Calculated properties

## SnPt2Se6 (P-3m1), +1% biaxial strain in the (0001) plane
r²SCAN+D3(BJ) results
(0001) out-of-plane strain: -1.710 %

## ZrRbCsCl6 (F-43m, no. 216), +0.8% [110] uniaxial strain
PET-OMAD-S (machine-learned potential) results
E_strained − E_unstrained: 0.098 meV/atom
uniaxial stress (tension positive): 0.120 GPa

## α-cristobalite silica (P4_12_12, no. 92)
PBE0 results
theoretical band-gap energy: 8.07 eV
experiment: SiO2 (quartz, P3121): band gap = 9.0 eV (approximate)

## ordered In0.25Sc0.75N (I4/mmm, no. 139), fixed YSc3N4 cell
revPBE results
theoretical minimum direct band gap: 0.787 eV

## MoSSe (P-6m2), -1.5% uniaxial strain along [11-20]
PBE+D3(BJ) results
theoretical band-gap energy: 0.74 eV
experiment: MoSSe (P3m1): optical gap = 1.68 eV (film, 1 layer, photoluminescence)

## ordered Sc0.5Al0.5N (Cm, no. 8), +3% [001] uniaxial strain
r²SCAN0 results
theoretical band-gap energy: 5.39 eV

## IrPdNi2Si2Ge2 (Pm), -1.5% biaxial strain in the (001) plane
PBEsol results
lattice parameter a: 5.247 Å
b-axis length: 3.405 Å
c lattice constant: 6.087 Å
ρ: 9.426 g/cm^3
⟨dNN⟩: 2.341 Å
shortest Si–X distance (X in the first shell): 2.279 Å

## WC-type hafnium monosulfide
LDA results
isotropic shear modulus μ (Hill approximation): 107.9 GPa
VRH Young's modulus: 270.2 GPa
elastic stiffness c11: 268.6 GPa
elastic stiffness c12: 116.2 GPa
elastic stiffness c13: 135.8 GPa
elastic stiffness c33: 340.4 GPa